| Crystal | Symmetry | Case | Theory | Remark | Result | experimental value |
|---|---|---|---|---|---|---|
| lithium nickelate | P4/mmm, tetragonal | -0.75% biaxial strain in the (110) plane | PBEsol | - | electronic DOS in a window of about ±0.2 eV centered on the Fermi energy 0.685 states/eV per atom; mean Fermi speed 3.549 10⁵ m/s; maximum atom-resolved spin moment 0.000 Bohr magnetons; strain energy Es 1.295 meV per atom; average in-plane normal stress (+ tensile, − compressive) -3.223 GPa | - |
| B4Fe2Mo | Immm, orthorhombic | +2.25% biaxial strain in the (100) plane | LDA | - | electronic DOS in a window of about ±0.2 eV centered on the Fermi energy 0.536 states/eV per atom; spin polarization near EF -54.73 %; maximum atom-resolved spin moment 0.721 Bohr magnetons | - |
| ClGe2Sc3 | P-3m1, trigonal | - | PBEsol | - | lowest zone-center optical phonon frequency (negative if imaginary) 95.77 cm^-1 | - |
| Li2NbO6Ta | R-3, rhombohedral | +0.8% uniaxial strain along [1-100] | PBE | - | average lateral strain -0.173 % | - |
| face-centered cubic magnesium metal | - | - | MEAM (force field) | - | shear modulus (VRH average) 18.29 GPa; modulus of elasticity (Hill average) 47.07 GPa; C11 52.04 GPa; C12 29.14 GPa; C44 25.03 GPa; ν_VRH 0.287 | Mg (P63/mmc): shear modulus 17.3 GPa (single crystal, Hill average of measured single-crystal constants), Young's modulus 45 GPa (soft); Mg (hcp, P63/mmc): Poisson's ratio 0.29 (polycrystal) |
| wolframite-type scandium tantalate | P2/c, monoclinic | - | r2SCAN | - | minimum Ta–neighbor distance d_min 1.896 angstrom | - |
| AlCl6Cs2Cu | P4/mmm, tetragonal | - | PET-OMAD-S (machine-learned potential) | - | shear modulus (VRH average) 15.94 GPa; modulus of elasticity (Hill average) 39.29 GPa; C11 62.70 GPa; C12 28.68 GPa; C13 15.17 GPa; C33 20.39 GPa | - |
| cesium sodium indium chloride | Fm-3m, cubic | +1.6% biaxial strain in the (001) plane, other dimensions held | PBEsol | - | ⟨dNN⟩ 2.788 angstrom; distance from chlorine to the closest atom in its first coordination shell 2.515 angstrom; distance from chlorine to the furthest atom in its first coordination sphere 2.802 angstrom | - |
| alpha-cristobalite silicon dioxide | - | - | PBE | - | lowest zone-center optical phonon frequency (negative if imaginary) 38.90 cm^-1; ε∞ (isotropic average) 2.220 | electronic permittivity 2.2 (along c) |
| Ag2O21Sb8 | C2/m, monoclinic | - | r2SCAN | - | electronic DOS in a window of about ±0.4 eV centered on the Fermi energy 0.157 states/eV per atom | - |
| GaNaS2 | P-6m2, hexagonal | - | LDA | - | V/N 23.0 Å3/atom | - |
| C2La6SiZn | P4/mmm, tetragonal | - | PBE+D3 | - | electronic DOS in a window of about ±0.2 eV centered on the Fermi energy 0.941 states/eV per atom | - |
| KSb2 | Fd-3m, cubic | - | optB88-vdW | doubtful | electronic DOS in a window of about ±0.2 eV centered on the Fermi energy 0.830 states/eV per atom | - |
| Ga2InN4Sc | P-42m, tetragonal | - | SevenNet-0 (machine-learned potential) | - | V/N 13.5 Å3/atom | - |
| KLaHf2O6 | Amm2 | at 8 GPa, started as Amm2 | PBEsol | - | lattice constant a 8.128 angstrom; lattice parameter b 5.663 angstrom; cell length c 5.664 angstrom; crystal density 8.039 g/cm^3; ⟨dNN⟩ 2.163 angstrom; minimum Hf–neighbor distance d_min 2.005 angstrom | - |
| SnGe | R3m | +2% biaxial strain in the (0001) plane | PBEsol | - | electronic DOS in a window of about ±0.2 eV centered on the Fermi energy 0.175 states/eV per atom; average in-plane normal stress (+ tensile, − compressive) 1.797 GPa | - |
| Ge2LaPd2 | I4/mmm, tetragonal | at 6 GPa | PBE | - | V/N 18.8 Å3/atom | - |
| Cr2K3LiO8 | P-3m1, trigonal | - | MACE-MPA-0 (machine-learned potential) | - | lowest zone-center optical phonon frequency (negative if imaginary) -43.28 cm^-1 | - |
| ordered Ge0.75Si0.25 | P-6m2, hexagonal | - | LDA | without LO-TO splitting | highest phonon wavenumber at q = 0 (without LO–TO splitting) 467 cm^-1 | - |
| GeSiO4 | Cmmm | +1% uniaxial strain along [100] | PBEsol | - | lattice constant a 6.123 angstrom; lattice parameter b 6.136 angstrom; cell length c 2.775 angstrom; crystal density 5.247 g/cm^3; ⟨dNN⟩ 1.814 angstrom; distance from silicon to the closest atom in its first coordination shell 1.795 angstrom | - |
| C5PbSi4 | R3m, rhombohedral | - | GFN1-xTB (tight binding) | - | CBM effective mass 0.43 m_e | - |
| Ba2O6SnZr | Fm-3m, cubic | - | PW91 | - | theoretical band gap 3.40 eV | BaZr0.5Sn0.5O3 (alloy, Pm-3m): band gap 4.2 eV (UV-vis diffuse reflectance at room temperature) |
| MnRh2O4 | Fd-3m | - | TPSS | - | magnetic moment 0.00 Bohr magnetons per atom | - |
| ordered Ge0.25Si0.75 | P2/m, monoclinic | -2.4% biaxial strain in the (100) plane | SevenNet-0 (machine-learned potential) | - | V/N 20.5 Å3/atom | - |
| tellurium trioxide | R-3c, rhombohedral | at 5 GPa | PBE | - | ΔV/V0 -5.085 % | - |
| Ba2TiVO6 | P4/mmm | +3% uniaxial strain along [001] | HSE06 | - | magnetic moment 0.10 Bohr magnetons per atom | - |
| Ag3In3Bi2 | Pm | at 1.5 GPa | PBE | - | electronic DOS in a window of about ±0.2 eV centered on the Fermi energy 0.408 states/eV per atom | - |
| L12 PtNi3 | Pm-3m | - | LAK | - | electronic DOS in a window of about ±0.2 eV centered on the Fermi energy 1.152 states/eV per atom; spin polarization near EF -75.82 %; maximum atom-resolved spin moment 0.994 Bohr magnetons | - |
| ordered Hf0.75Zr0.25O2 | P-4m2, tetragonal | +0.8% biaxial strain in the (100) plane | PBE0@PBE | - | theoretical Eg (direct) 7.070 eV | - |
| rock salt calcia | - | at 3 GPa | TPSS | - | V/N 13.6 Å3/atom | CaO (Fm-3m) at ambient pressure: volume 13.94 Å³/atom (298 K, diffraction) |
| CdHgS3Zn | P3m1, trigonal | - | HSE06 | - | theoretical band gap 1.52 eV | - |
| bismuth triselenide | - | ultrathin sheet, +3.2% biaxial strain in its plane | PBEsol | - | ⟨dNN⟩ 2.775 angstrom; out-of-plane distance between the outermost atoms 5.903 angstrom; distance from bismuth to the closest atom in its first coordination shell 2.699 angstrom; distance from bismuth to the furthest atom in its first coordination sphere 3.182 angstrom | - |